r2SCAN meta-GGA run on tetragonal SnRh₂U₂ in P4/mbm, +4.5% biaxial strain in the (001) plane finished: calculated band gap = 0.00 eV; vs measured: unstrained SnRh2U2 (P4/mbm): band gap = 0 eV (metallic, no gap)
DFT (PBEsol) run on rhombohedral LiNaGeTeO₆ in R3, +2% biaxial strain in the (0001) plane finished: calculated band gap = 2.70 eV